Relaxed structures from a DFT study of interstitial Li in MoTe2 (P63/mmc)

They can include metastable forms and reference structures, such as a clean host or a free molecule. Learned potentials proposed many of the starting structures, and made any amorphous part.

A periodic cell (LiMo18Te36, charge +1), relaxed in r2SCAN+rVV10:
55
Lattice="10.6266 0 0 5.3133 9.2029 0 0 0 14.1809" pbc="T T T"
Li 15.924 9.189 0.012
Te 1.787 1.035 1.838
Te 5.318 1.032 1.795
Te 8.841 1.043 1.839
Te 3.545 4.095 1.795
Te 7.088 4.099 1.791
Te 10.629 4.099 1.799
Te 5.317 7.137 1.84
Te 8.858 7.165 1.797
Te 12.402 7.166 1.797
Mo 3.553 2.053 3.593
Mo 7.068 2.059 3.594
Mo 10.624 2.06 3.609
Mo 5.313 5.093 3.596
Mo 8.851 5.115 3.591
Mo 12.397 5.115 3.591
Mo 7.092 8.172 3.608
Mo 10.625 8.184 3.59
Mo 14.156 8.175 3.608
Te 1.783 1.031 5.391
Te 5.316 1.028 5.389
Te 8.849 1.033 5.393
Te 3.543 4.095 5.39
Te 7.091 4.098 5.393
Te 10.629 4.106 5.391
Te 5.316 7.151 5.394
Te 8.867 7.16 5.39
Te 12.393 7.16 5.391
Te 3.548 2.044 8.783
Te 7.073 2.045 8.783
Te 10.625 2.05 8.78
Te 5.31 5.1 8.784
Te 8.85 5.106 8.783
Te 12.395 5.106 8.784
Te 7.09 8.17 8.782
Te 10.623 8.175 8.785
Te 14.158 8.171 8.785
Mo 1.785 1.028 10.565
Mo 5.316 1.02 10.583
Mo 8.848 1.032 10.565
Mo 3.543 4.09 10.583
Mo 7.088 4.09 10.583
Mo 10.627 4.105 10.579
Mo 5.318 7.145 10.566
Mo 8.871 7.146 10.581
Mo 12.385 7.148 10.581
Te 10.626 2.059 12.334
Te 7.099 8.166 12.335
Te 14.151 8.169 12.332
Te 3.539 2.039 12.374
Te 7.082 2.04 12.374
Te 5.31 5.106 12.374
Te 8.851 5.104 12.382
Te 12.393 5.105 12.378
Te 10.623 8.172 12.379

A periodic cell (LiMo18Te36, charge -1), relaxed in r2SCAN+rVV10:
55
Lattice="10.6266 0 0 5.3133 9.2029 0 0 0 14.1809" pbc="T T T"
Li 3.513 2.023 0.488
Te 7.113 4.117 1.786
Te 10.629 4.116 1.779
Te 5.321 7.144 1.826
Te 12.381 7.15 1.794
Te 8.87 7.151 1.79
Te 1.667 0.966 1.903
Te 5.389 0.983 1.885
Te 8.851 1.03 1.853
Te 3.546 4.171 1.879
Mo 3.531 2.04 3.606
Mo 7.097 2.129 3.625
Mo 10.58 2.145 3.63
Mo 5.381 5.101 3.625
Mo 8.883 5.125 3.605
Mo 12.343 5.142 3.619
Mo 7.113 8.088 3.628
Mo 10.622 8.113 3.624
Mo 14.129 8.124 3.611
Te 1.745 1.012 5.382
Te 5.32 1.023 5.384
Te 8.851 1.016 5.389
Te 3.543 4.092 5.384
Te 7.127 4.118 5.442
Te 10.627 4.124 5.447
Te 5.312 7.147 5.408
Te 8.875 7.138 5.439
Te 12.391 7.151 5.434
Te 10.614 2.052 8.746
Te 5.334 5.119 8.746
Te 12.371 5.122 8.746
Te 7.08 8.163 8.748
Te 10.623 8.155 8.747
Te 3.546 2.049 8.796
Te 7.095 2.055 8.751
Te 8.857 5.116 8.816
Te 14.165 8.179 8.823
Mo 1.706 0.981 10.537
Mo 5.395 0.968 10.544
Mo 3.545 4.195 10.541
Mo 8.856 1.073 10.577
Mo 7.058 4.076 10.579
Mo 10.662 4.074 10.579
Mo 5.353 7.126 10.576
Mo 12.353 7.128 10.576
Mo 8.858 7.199 10.578
Te 3.546 2.05 12.163
Te 14.166 8.177 12.335
Te 7.081 2.042 12.387
Te 10.635 2.04 12.386
Te 5.314 5.109 12.393
Te 8.858 5.114 12.353
Te 12.394 5.112 12.394
Te 7.08 8.186 12.387
Te 10.627 8.172 12.396

A periodic cell (LiMo18Te36, atomic moments summing to 0.9 μB), relaxed in r2SCAN+rVV10:
55
Lattice="10.6266 0 0 5.3133 9.2029 0 0 0 14.1809" pbc="T T T"
Li 15.93 9.195 0.005
Te 1.787 1.036 1.828
Te 5.317 1.031 1.784
Te 8.842 1.04 1.83
Te 3.547 4.097 1.783
Te 7.09 4.098 1.774
Te 10.626 4.094 1.782
Te 5.317 7.145 1.83
Te 8.854 7.161 1.783
Te 12.397 7.162 1.788
Mo 3.559 2.059 3.588
Mo 7.069 2.066 3.587
Mo 10.626 2.064 3.603
Mo 5.321 5.094 3.587
Mo 8.853 5.113 3.582
Mo 12.395 5.108 3.582
Mo 7.096 8.174 3.603
Mo 10.618 8.184 3.582
Mo 14.151 8.174 3.602
Te 1.78 1.031 5.389
Te 5.318 1.027 5.381
Te 8.851 1.033 5.387
Te 3.547 4.098 5.381
Te 7.093 4.098 5.389
Te 10.626 4.103 5.388
Te 5.316 7.154 5.388
Te 8.863 7.156 5.387
Te 12.388 7.156 5.381
Te 3.551 2.048 8.793
Te 7.076 2.048 8.786
Te 10.624 2.049 8.784
Te 5.314 5.1 8.786
Te 8.847 5.105 8.786
Te 12.392 5.105 8.793
Te 7.089 8.17 8.786
Te 10.621 8.176 8.793
Te 14.159 8.172 8.786
Mo 1.787 1.029 10.571
Mo 5.322 1.019 10.592
Mo 8.845 1.03 10.571
Mo 3.545 4.097 10.592
Mo 7.085 4.089 10.593
Mo 10.62 4.106 10.588
Mo 5.316 7.139 10.571
Mo 8.87 7.139 10.588
Mo 12.38 7.144 10.587
Te 10.624 2.056 12.346
Te 7.097 8.165 12.345
Te 14.152 8.167 12.345
Te 3.542 2.041 12.384
Te 7.086 2.042 12.391
Te 5.314 5.109 12.393
Te 8.85 5.105 12.399
Te 12.392 5.106 12.392
Te 10.623 8.173 12.391

A periodic cell (LiMo18Te36, charge +1), relaxed in r2SCAN+rVV10 with forces of up to 0.17 eV/Å left:
55
Lattice="10.6266 0 0 5.3133 9.2029 0 0 0 14.1809" pbc="T T T"
Te 1.77 1.038 1.666
Te 5.304 1.044 1.66
Te 8.863 1.043 1.667
Te 3.544 4.11 1.667
Te 7.084 4.119 1.666
Te 10.626 4.108 1.667
Te 5.32 7.17 1.667
Te 8.848 7.17 1.671
Te 12.396 7.165 1.657
Mo 7.078 2.076 3.447
Mo 10.616 8.185 3.447
Mo 14.173 8.176 3.448
Mo 3.521 2.064 3.46
Mo 10.641 2.066 3.463
Mo 5.311 5.125 3.469
Mo 8.852 5.122 3.47
Mo 12.393 5.113 3.462
Mo 7.077 8.196 3.469
Te 5.289 1.047 5.216
Te 8.875 1.043 5.212
Te 12.391 7.151 5.226
Te 1.772 1.039 5.268
Te 3.54 4.106 5.265
Te 7.084 4.106 5.268
Te 10.628 4.106 5.266
Te 5.311 7.171 5.266
Te 8.859 7.174 5.265
Li 7.118 0.111 7.032
Te 3.53 2.048 8.812
Te 10.612 2.049 8.81
Te 5.299 5.119 8.805
Te 8.842 5.117 8.807
Te 12.385 5.117 8.816
Te 7.072 8.183 8.812
Te 10.598 8.172 8.847
Te 14.172 8.17 8.849
Te 7.066 2.072 8.862
Mo 1.76 1.033 10.605
Mo 5.29 1.03 10.626
Mo 8.86 1.032 10.623
Mo 3.54 4.098 10.607
Mo 7.072 4.122 10.611
Mo 10.612 4.095 10.606
Mo 5.314 7.154 10.611
Mo 8.839 7.156 10.61
Mo 12.387 7.159 10.624
Te 3.523 2.052 12.406
Te 7.073 2.058 12.405
Te 10.62 2.052 12.407
Te 5.299 5.117 12.409
Te 8.845 5.116 12.407
Te 12.385 5.109 12.401
Te 7.073 8.185 12.4
Te 10.607 8.18 12.41
Te 14.164 8.181 12.409

A periodic cell (LiMo18Te36, charge +1), relaxed in r2SCAN+rVV10 with forces of up to 0.18 eV/Å left:
55
Lattice="10.6266 0 0 5.3133 9.2029 0 0 0 14.1809" pbc="T T T"
Li 8.825 3.128 0.022
Te 8.903 1.023 1.834
Te 1.802 1.063 1.802
Te 5.352 1.056 1.798
Te 3.573 4.124 1.791
Te 7.106 4.133 1.831
Te 5.352 7.192 1.795
Te 8.887 7.202 1.797
Te 12.435 7.19 1.803
Te 10.667 4.152 1.852
Mo 3.576 2.082 3.592
Mo 7.116 2.063 3.606
Mo 10.659 2.074 3.613
Mo 5.329 5.145 3.592
Mo 12.446 5.148 3.603
Mo 8.874 5.172 3.617
Mo 7.117 8.211 3.596
Mo 10.655 8.21 3.597
Mo 14.205 8.193 3.602
Te 8.892 1.045 5.401
Te 1.813 1.058 5.394
Te 5.347 1.056 5.39
Te 3.581 4.12 5.396
Te 7.107 4.123 5.394
Te 10.659 4.134 5.397
Te 5.353 7.185 5.392
Te 8.886 7.211 5.405
Te 12.433 7.19 5.398
Te 10.648 2.059 8.842
Te 12.418 5.136 8.849
Te 10.64 8.201 8.845
Te 3.554 2.065 8.853
Te 7.091 2.061 8.853
Te 5.321 5.133 8.85
Te 8.868 5.14 8.85
Te 7.093 8.197 8.85
Te 14.182 8.191 8.853
Mo 1.795 1.037 10.646
Mo 5.316 1.034 10.648
Mo 8.879 1.034 10.634
Mo 7.09 4.12 10.637
Mo 10.657 4.112 10.631
Mo 8.874 7.202 10.646
Mo 12.408 7.183 10.65
Mo 3.561 4.113 10.651
Mo 5.332 7.176 10.652
Te 7.083 2.049 12.405
Te 3.553 2.062 12.445
Te 10.659 2.052 12.415
Te 12.409 5.13 12.443
Te 8.877 5.156 12.403
Te 7.096 8.199 12.45
Te 14.182 8.197 12.443
Te 5.326 5.13 12.45
Te 10.638 8.2 12.452

A periodic cell (LiMo18Te36, charge +1), relaxed in r2SCAN+rVV10 with forces of up to 0.24 eV/Å left:
55
Lattice="10.6266 0 0 5.3133 9.2029 0 0 0 14.1809" pbc="T T T"
Te 1.759 1.01 1.73
Te 5.298 1.022 1.742
Te 8.834 1.008 1.732
Te 3.533 4.08 1.733
Te 7.06 4.077 1.731
Te 10.609 4.069 1.735
Te 5.297 7.149 1.745
Te 8.832 7.155 1.728
Te 12.389 7.154 1.73
Mo 3.515 2.035 3.534
Mo 7.072 2.036 3.535
Mo 10.609 1.999 3.526
Mo 5.296 5.096 3.535
Mo 8.818 5.101 3.513
Mo 12.394 5.101 3.514
Mo 7.061 8.178 3.532
Mo 10.608 8.173 3.518
Mo 14.154 8.175 3.534
Te 1.759 1.012 5.337
Te 5.298 1.017 5.325
Te 8.841 1.012 5.335
Te 3.527 4.084 5.33
Te 7.072 4.085 5.332
Te 10.611 4.051 5.262
Te 5.3 7.151 5.329
Te 8.831 7.162 5.297
Te 12.392 7.159 5.3
Li 10.586 5.937 7.131
Te 3.511 2.021 8.92
Te 7.051 2.023 8.918
Te 10.593 2.029 8.924
Te 5.282 5.089 8.92
Te 7.051 8.165 8.922
Te 14.138 8.16 8.926
Te 8.8 5.094 8.98
Te 12.39 5.084 8.97
Te 10.595 8.176 8.953
Mo 1.741 1.008 10.719
Mo 5.288 1.014 10.721
Mo 8.825 1.011 10.719
Mo 3.531 4.063 10.724
Mo 7.038 4.061 10.725
Mo 10.602 4.063 10.741
Mo 5.289 7.138 10.719
Mo 12.377 7.149 10.737
Mo 8.818 7.16 10.739
Te 3.512 2.02 12.517
Te 7.053 2.02 12.52
Te 10.594 2.019 12.521
Te 5.282 5.093 12.521
Te 8.816 5.093 12.52
Te 12.377 5.089 12.523
Te 7.043 8.169 12.522
Te 10.598 8.169 12.526
Te 14.146 8.164 12.516

A periodic cell (LiMo38Te76, atomic moments summing to 0.7 μB), relaxed in r2SCAN+rVV10:
115
Lattice="-12.3977 -9.2029 0 -14.1688 6.1353 0 -7.0844 0 -14.1809" pbc="T T T"
Li -7.092 -0.006 -14.176
Te -17.69 -8.165 -12.358
Te -26.573 -5.106 -12.412
Te -23.033 -5.101 -12.413
Te -19.482 -5.114 -12.408
Te -15.931 -5.101 -12.413
Te -28.328 -2.04 -12.409
Te -24.796 -2.041 -12.417
Te -21.253 -2.049 -12.413
Te -17.709 -2.049 -12.414
Te -14.164 -2.036 -12.413
Te -10.623 -2.041 -12.404
Te -26.56 1.029 -12.412
Te -23.026 1.016 -12.412
Te -19.479 1.013 -12.411
Te -15.947 1.028 -12.413
Te -12.409 1.029 -12.411
Te -8.876 1.036 -12.357
Te -21.251 4.07 -12.355
Te -17.714 4.095 -12.404
Mo -19.481 -7.138 -10.583
Mo -15.917 -7.137 -10.602
Mo -28.34 -4.083 -10.607
Mo -24.797 -4.08 -10.614
Mo -21.253 -4.091 -10.61
Mo -17.708 -4.09 -10.611
Mo -14.163 -4.079 -10.614
Mo -26.56 -1.016 -10.613
Mo -23.025 -1.022 -10.614
Mo -19.478 -1.024 -10.614
Mo -15.938 -1.017 -10.616
Mo -12.393 -1.013 -10.609
Mo -8.864 -1.025 -10.581
Mo -21.251 2.025 -10.602
Mo -24.789 2.051 -10.609
Mo -17.716 2.051 -10.609
Mo -14.174 2.052 -10.613
Mo -10.647 2.065 -10.604
Mo -19.47 5.112 -10.581
Te -17.698 -8.168 -8.797
Te -23.032 -5.1 -8.808
Te -19.482 -5.099 -8.799
Te -15.931 -5.098 -8.808
Te -12.396 -5.108 -8.815
Te -28.329 -2.039 -8.807
Te -24.795 -2.042 -8.812
Te -21.254 -2.045 -8.816
Te -17.707 -2.044 -8.816
Te -14.169 -2.038 -8.814
Te -10.637 -2.048 -8.798
Te -23.027 1.015 -8.808
Te -19.48 1.012 -8.807
Te -15.944 1.024 -8.814
Te -12.409 1.029 -8.808
Te -8.869 1.034 -8.798
Te -21.253 4.078 -8.796
Te -17.703 4.087 -8.799
Te -14.171 4.096 -8.813
Te -19.481 -7.163 -5.366
Te -15.948 -7.154 -5.381
Te -12.397 -7.146 -5.385
Te -24.782 -4.101 -5.382
Te -21.243 -4.097 -5.37
Te -17.707 -4.092 -5.365
Te -14.171 -4.08 -5.372
Te -10.624 -4.084 -5.371
Te -23.014 -1.021 -5.38
Te -19.482 -1.031 -5.365
Te -15.944 -1.024 -5.364
Te -12.397 -1.024 -5.364
Te -8.856 -1.026 -5.368
Te -5.323 -1.028 -5.372
Te -21.256 2.039 -5.365
Te -17.721 2.03 -5.372
Te -14.17 2.031 -5.381
Te -10.619 2.033 -5.371
Te -15.953 5.1 -5.382
Mo -14.181 -8.179 -3.599
Mo -23.004 -5.133 -3.575
Mo -19.477 -5.12 -3.566
Mo -15.935 -5.119 -3.571
Mo -12.4 -5.094 -3.577
Mo -8.862 -5.12 -3.57
Mo -21.258 -2.055 -3.57
Mo -17.713 -2.051 -3.564
Mo -7.091 -2.052 -3.567
Mo -24.787 -2.043 -3.599
Mo -14.173 -2.044 -3.566
Mo -10.627 -2.047 -3.566
Mo -19.488 1.011 -3.565
Mo -15.943 1.022 -3.57
Mo -12.399 1.022 -3.569
Mo -8.854 1.012 -3.566
Mo -5.311 1.015 -3.572
Mo -17.735 4.069 -3.578
Mo -14.17 4.07 -3.597
Te -15.938 -7.163 -1.775
Te -12.399 -7.139 -1.824
Te -24.776 -4.103 -1.822
Te -21.242 -4.097 -1.768
Te -17.704 -4.096 -1.766
Te -14.171 -4.082 -1.768
Te -10.625 -4.084 -1.768
Te -7.09 -4.097 -1.767
Te -23.028 -1.027 -1.775
Te -19.487 -1.032 -1.766
Te -15.942 -1.02 -1.766
Te -12.398 -1.02 -1.767
Te -8.855 -1.027 -1.763
Te -5.323 -1.028 -1.771
Te -17.72 2.033 -1.767
Te -14.17 2.046 -1.772
Te -10.619 2.034 -1.766
Te -7.078 2.038 -1.767
Te -15.961 5.098 -1.824

A periodic cell (LiMo38Te76, charge +1), relaxed in r2SCAN+rVV10:
115
Lattice="-12.3977 -9.2029 0 -14.1688 6.1353 0 -7.0844 0 -14.1809" pbc="T T T"
Li -7.093 -0.008 -14.174
Te -17.69 -8.166 -12.361
Te -26.572 -5.109 -12.415
Te -23.03 -5.105 -12.414
Te -19.482 -5.115 -12.408
Te -15.932 -5.104 -12.414
Te -21.254 -2.05 -12.414
Te -17.709 -2.051 -12.417
Te -28.329 -2.042 -12.412
Te -24.795 -2.043 -12.42
Te -14.164 -2.038 -12.416
Te -10.622 -2.04 -12.407
Te -26.561 1.029 -12.414
Te -23.027 1.016 -12.415
Te -19.482 1.012 -12.415
Te -15.947 1.025 -12.416
Te -12.407 1.028 -12.413
Te -8.875 1.036 -12.36
Te -21.252 4.069 -12.358
Te -17.714 4.093 -12.409
Mo -19.482 -7.142 -10.588
Mo -15.918 -7.142 -10.606
Mo -28.342 -4.086 -10.613
Mo -24.798 -4.084 -10.619
Mo -21.254 -4.094 -10.614
Mo -17.709 -4.093 -10.614
Mo -14.165 -4.082 -10.619
Mo -26.562 -1.02 -10.619
Mo -23.028 -1.025 -10.619
Mo -19.48 -1.028 -10.619
Mo -15.941 -1.022 -10.621
Mo -12.395 -1.017 -10.613
Mo -8.867 -1.027 -10.586
Mo -24.791 2.049 -10.613
Mo -21.254 2.02 -10.606
Mo -17.718 2.045 -10.615
Mo -14.176 2.047 -10.618
Mo -10.649 2.059 -10.606
Mo -19.469 5.108 -10.588
Te -17.696 -8.17 -8.805
Te -23.032 -5.102 -8.814
Te -19.481 -5.099 -8.805
Te -15.93 -5.099 -8.814
Te -12.396 -5.109 -8.822
Te -28.325 -2.041 -8.814
Te -24.795 -2.044 -8.819
Te -21.254 -2.045 -8.822
Te -17.708 -2.045 -8.821
Te -14.17 -2.039 -8.821
Te -10.637 -2.048 -8.804
Te -23.029 1.013 -8.814
Te -19.479 1.009 -8.814
Te -15.944 1.021 -8.823
Te -12.41 1.026 -8.813
Te -8.868 1.033 -8.803
Te -21.252 4.076 -8.804
Te -17.701 4.084 -8.806
Te -14.169 4.092 -8.822
Te -19.482 -7.161 -5.358
Te -15.95 -7.153 -5.374
Te -12.399 -7.146 -5.376
Te -24.783 -4.102 -5.377
Te -21.242 -4.095 -5.366
Te -17.707 -4.09 -5.357
Te -14.172 -4.079 -5.365
Te -10.623 -4.083 -5.366
Te -23.015 -1.021 -5.376
Te -19.482 -1.03 -5.359
Te -15.943 -1.025 -5.359
Te -12.397 -1.025 -5.358
Te -8.856 -1.026 -5.36
Te -5.326 -1.028 -5.366
Te -21.256 2.04 -5.358
Te -17.721 2.03 -5.366
Te -14.17 2.029 -5.375
Te -10.619 2.033 -5.366
Te -15.955 5.1 -5.376
Mo -14.182 -8.177 -3.593
Mo -23.003 -5.128 -3.574
Mo -19.476 -5.116 -3.561
Mo -15.934 -5.115 -3.564
Mo -12.397 -5.09 -3.573
Mo -8.86 -5.118 -3.566
Mo -21.256 -2.052 -3.566
Mo -24.784 -2.042 -3.593
Mo -17.711 -2.047 -3.559
Mo -14.171 -2.042 -3.561
Mo -10.624 -2.045 -3.561
Mo -7.09 -2.049 -3.561
Mo -19.486 1.013 -3.561
Mo -15.942 1.023 -3.566
Mo -12.397 1.024 -3.566
Mo -8.853 1.015 -3.561
Mo -5.31 1.017 -3.567
Mo -17.734 4.073 -3.574
Mo -14.169 4.073 -3.593
Te -15.937 -7.162 -1.771
Te -12.399 -7.14 -1.821
Te -24.777 -4.104 -1.82
Te -21.245 -4.097 -1.766
Te -17.705 -4.094 -1.764
Te -14.169 -4.082 -1.765
Te -10.624 -4.086 -1.765
Te -7.09 -4.098 -1.765
Te -23.029 -1.029 -1.773
Te -19.487 -1.031 -1.764
Te -15.942 -1.019 -1.763
Te -12.398 -1.019 -1.765
Te -8.856 -1.026 -1.759
Te -5.322 -1.028 -1.767
Te -17.719 2.034 -1.767
Te -14.17 2.046 -1.772
Te -10.621 2.036 -1.766
Te -7.079 2.039 -1.765
Te -15.961 5.097 -1.821

A periodic cell (LiMo38Te76, charge +1), relaxed in r2SCAN+rVV10 with forces of up to 0.12 eV/Å left:
115
Lattice="-12.3977 -9.2029 0 -14.1688 6.1353 0 -7.0844 0 -14.1809" pbc="T T T"
Te -24.795 -2.059 -12.451
Te -21.245 -2.061 -12.453
Te -14.178 -2.04 -12.45
Te -10.635 -2.033 -12.464
Te -26.57 1.018 -12.459
Te -23.017 1.005 -12.46
Te -19.464 1.017 -12.461
Te -8.848 1.038 -12.459
Te -21.232 4.102 -12.462
Te -17.696 -8.169 -12.448
Te -26.562 -5.11 -12.441
Te -23.02 -5.113 -12.44
Te -19.474 -5.115 -12.441
Te -15.935 -5.107 -12.442
Te -28.329 -2.043 -12.439
Te -17.71 -2.047 -12.441
Te -15.935 1.028 -12.441
Te -12.401 1.036 -12.448
Te -17.691 4.094 -12.448
Mo -23.018 -1.055 -10.659
Mo -19.485 -1.022 -10.652
Mo -12.414 -1.009 -10.659
Mo -8.849 -1.007 -10.678
Mo -24.802 2.042 -10.68
Mo -21.232 2.043 -10.679
Mo -19.455 5.127 -10.656
Mo -19.473 -7.162 -10.647
Mo -15.929 -7.15 -10.644
Mo -28.326 -4.089 -10.641
Mo -24.793 -4.093 -10.642
Mo -21.243 -4.096 -10.644
Mo -17.705 -4.091 -10.642
Mo -14.159 -4.085 -10.65
Mo -26.553 -1.019 -10.648
Mo -15.94 -1.019 -10.645
Mo -17.709 2.049 -10.649
Mo -10.621 2.04 -10.648
Mo -14.165 2.051 -10.642
Te -12.386 -5.106 -8.856
Te -17.713 -2.041 -8.851
Te -14.173 -2.039 -8.851
Te -10.639 -2.03 -8.905
Te -23.016 0.998 -8.916
Te -19.481 1.024 -8.857
Te -8.847 1.018 -8.854
Te -21.23 4.105 -8.902
Te -17.694 -8.172 -8.848
Te -23.018 -5.118 -8.849
Te -19.473 -5.119 -8.845
Te -15.928 -5.106 -8.847
Te -24.792 -2.053 -8.847
Te -21.245 -2.056 -8.85
Te -28.327 -2.039 -8.847
Te -15.941 1.027 -8.848
Te -12.397 1.028 -8.849
Te -17.698 4.093 -8.85
Te -14.163 4.092 -8.84
Li -8.863 -3.149 -7.089
Te -19.489 -7.153 -5.335
Te -15.951 -7.164 -5.334
Te -12.413 -7.167 -5.333
Te -24.806 -4.085 -5.334
Te -21.262 -4.085 -5.335
Te -17.717 -4.093 -5.342
Te -14.184 -4.094 -5.335
Te -10.654 -4.103 -5.272
Te -23.032 -1.02 -5.326
Te -19.483 -1.034 -5.333
Te -15.939 -1.03 -5.331
Te -12.396 -1.028 -5.326
Te -8.86 -1.004 -5.282
Te -5.323 -1.029 -5.327
Te -21.234 2.032 -5.27
Te -17.705 2.037 -5.33
Te -14.168 2.04 -5.333
Te -10.635 2.051 -5.331
Te -15.954 5.103 -5.334
Mo -14.179 -8.189 -3.538
Mo -23.034 -5.109 -3.539
Mo -19.487 -5.111 -3.541
Mo -15.951 -5.114 -3.541
Mo -12.43 -5.129 -3.525
Mo -8.862 -5.131 -3.503
Mo -17.716 -2.054 -3.539
Mo -14.169 -2.053 -3.533
Mo -24.805 -2.041 -3.532
Mo -21.26 -2.042 -3.532
Mo -10.641 -2.038 -3.503
Mo -7.08 -2.038 -3.503
Mo -19.463 1.003 -3.522
Mo -15.938 1.02 -3.535
Mo -12.399 1.019 -3.532
Mo -8.861 1.043 -3.526
Mo -5.325 1.018 -3.535
Mo -17.722 4.081 -3.531
Mo -14.176 4.087 -3.539
Te -15.949 -7.158 -1.744
Te -12.415 -7.171 -1.731
Te -24.804 -4.091 -1.741
Te -21.258 -4.092 -1.743
Te -17.717 -4.095 -1.74
Te -14.19 -4.097 -1.731
Te -10.648 -4.1 -1.722
Te -7.075 -4.102 -1.721
Te -23.032 -1.039 -1.721
Te -19.479 -1.04 -1.731
Te -15.944 -1.029 -1.743
Te -12.415 -1.02 -1.723
Te -8.86 -1.006 -1.718
Te -5.308 -1.017 -1.722
Te -17.703 2.037 -1.73
Te -14.17 2.046 -1.738
Te -10.635 2.055 -1.734
Te -7.084 2.056 -1.735
Te -15.945 5.105 -1.739

A periodic cell (LiMo38Te76, charge +1), relaxed in r2SCAN+rVV10:
115
Lattice="-12.3977 -9.2029 0 -14.1688 6.1353 0 -7.0844 0 -14.1809" pbc="T T T"
Te -17.698 -8.166 -12.415
Te -26.561 -5.113 -12.412
Te -23.014 -5.114 -12.413
Te -19.481 -5.102 -12.415
Te -15.944 -5.1 -12.414
Te -24.785 -2.06 -12.363
Te -28.327 -2.036 -12.405
Te -21.246 -2.034 -12.405
Te -17.709 -2.032 -12.411
Te -14.169 -2.029 -12.41
Te -10.618 -2.038 -12.406
Te -26.577 1.043 -12.358
Te -22.995 1.041 -12.363
Te -19.465 1.035 -12.411
Te -15.932 1.031 -12.414
Te -12.391 1.025 -12.414
Te -8.846 1.027 -12.415
Te -21.236 4.108 -12.412
Te -17.697 4.101 -12.412
Mo -19.473 -7.149 -10.619
Mo -15.929 -7.144 -10.613
Mo -28.325 -4.082 -10.611
Mo -24.786 -4.104 -10.606
Mo -21.248 -4.082 -10.612
Mo -17.708 -4.08 -10.616
Mo -14.181 -4.071 -10.606
Mo -26.566 -1.022 -10.588
Mo -23.006 -1.021 -10.588
Mo -19.476 -1.009 -10.61
Mo -15.935 -1.011 -10.614
Mo -12.39 -1.017 -10.611
Mo -8.845 -1.016 -10.613
Mo -14.161 2.05 -10.615
Mo -10.616 2.048 -10.617
Mo -24.785 2.068 -10.588
Mo -21.224 2.067 -10.605
Mo -17.699 2.055 -10.614
Mo -19.468 5.128 -10.616
Te -17.701 -8.165 -8.82
Te -23.013 -5.115 -8.813
Te -19.477 -5.106 -8.82
Te -15.943 -5.101 -8.813
Te -12.4 -5.098 -8.805
Te -24.786 -2.052 -8.802
Te -28.339 -2.04 -8.807
Te -21.237 -2.042 -8.805
Te -17.705 -2.036 -8.817
Te -14.167 -2.03 -8.812
Te -10.617 -2.025 -8.805
Te -23.003 1.038 -8.805
Te -19.464 1.035 -8.81
Te -15.931 1.032 -8.816
Te -12.389 1.029 -8.818
Te -8.844 1.032 -8.82
Te -21.236 4.111 -8.814
Te -17.701 4.1 -8.818
Te -14.164 4.09 -8.812
Te -19.491 -7.163 -5.358
Te -15.947 -7.161 -5.36
Te -12.405 -7.164 -5.361
Te -24.802 -4.097 -5.359
Te -21.267 -4.104 -5.366
Te -17.718 -4.107 -5.372
Te -14.167 -4.102 -5.366
Te -10.631 -4.097 -5.36
Te -23.04 -1.031 -5.367
Te -19.498 -1.035 -5.375
Te -15.933 -1.034 -5.375
Te -12.391 -1.031 -5.364
Te -8.859 -1.025 -5.357
Te -5.322 -1.016 -5.365
Te -21.266 2.046 -5.373
Te -14.163 2.044 -5.374
Te -10.63 2.036 -5.359
Te -17.716 2.055 -5.375
Te -15.943 5.117 -5.367
Mo -14.175 -8.182 -3.562
Mo -23.034 -5.123 -3.562
Mo -19.491 -5.115 -3.565
Mo -15.944 -5.115 -3.567
Mo -12.401 -5.122 -3.563
Mo -8.858 -5.121 -3.567
Mo -24.806 -2.051 -3.563
Mo -21.279 -2.063 -3.573
Mo -17.714 -2.062 -3.59
Mo -14.156 -2.061 -3.572
Mo -10.626 -2.053 -3.562
Mo -7.086 -2.051 -3.566
Mo -19.498 1.023 -3.591
Mo -15.933 1.023 -3.591
Mo -12.404 1.014 -3.566
Mo -8.862 1.017 -3.558
Mo -5.322 1.024 -3.561
Mo -17.717 4.11 -3.573
Mo -14.179 4.084 -3.567
Te -15.946 -7.157 -1.764
Te -12.403 -7.164 -1.762
Te -24.806 -4.1 -1.766
Te -21.266 -4.103 -1.766
Te -17.715 -4.093 -1.772
Te -14.167 -4.103 -1.766
Te -10.627 -4.1 -1.765
Te -7.086 -4.098 -1.772
Te -23.038 -1.03 -1.767
Te -19.506 -1.042 -1.819
Te -15.925 -1.037 -1.814
Te -12.391 -1.031 -1.767
Te -8.854 -1.03 -1.763
Te -5.321 -1.017 -1.767
Te -14.175 2.038 -1.772
Te -10.636 2.035 -1.762
Te -7.092 2.046 -1.763
Te -17.715 2.065 -1.821
Te -15.943 5.116 -1.766
Li -17.753 0.028 -0.005

A periodic cell (LiMo18Te36, charge +1), relaxed in r2SCAN+rVV10:
55
Lattice="10.6266 0 0 5.3133 9.2029 0 0 0 14.1809" pbc="T T T"
Te 1.757 1.032 1.654
Te 5.302 1.043 1.66
Te 8.832 1.042 1.655
Te 3.525 4.111 1.675
Te 7.064 4.102 1.656
Te 10.612 4.112 1.677
Te 5.313 7.187 1.661
Te 8.832 7.188 1.654
Te 12.384 7.173 1.676
Mo 10.611 2.027 3.447
Mo 5.314 5.143 3.45
Mo 8.809 5.15 3.446
Mo 3.519 2.036 3.452
Mo 7.067 2.059 3.464
Mo 12.382 5.128 3.473
Mo 7.074 8.201 3.469
Mo 10.586 8.202 3.453
Mo 14.173 8.206 3.451
Te 3.6 4.068 5.212
Te 10.533 4.067 5.196
Te 12.386 7.256 5.213
Te 1.756 1.038 5.266
Te 5.295 1.039 5.26
Te 8.844 1.039 5.26
Te 7.069 4.115 5.258
Te 5.307 7.182 5.26
Te 8.836 7.18 5.267
Li 12.356 5.113 6.621
Te 3.552 2.048 8.883
Te 7.087 2.043 8.913
Te 10.628 2.053 8.886
Te 5.317 5.109 8.886
Te 8.866 5.106 8.886
Te 7.092 8.182 8.915
Te 10.637 8.181 8.882
Te 14.17 8.181 8.884
Te 12.41 5.114 9.102
Mo 5.293 1.008 10.688
Mo 8.892 1.01 10.687
Mo 1.78 1.065 10.689
Mo 3.619 4.053 10.73
Mo 7.094 4.126 10.688
Mo 10.577 4.06 10.729
Mo 5.296 7.147 10.688
Mo 8.897 7.143 10.689
Mo 12.408 7.239 10.729
Te 7.093 8.183 12.447
Te 3.552 2.024 12.51
Te 7.089 2.044 12.45
Te 10.628 2.031 12.507
Te 5.34 5.124 12.509
Te 8.846 5.117 12.508
Te 12.408 5.114 12.48
Te 10.618 8.192 12.511
Te 14.195 8.194 12.509
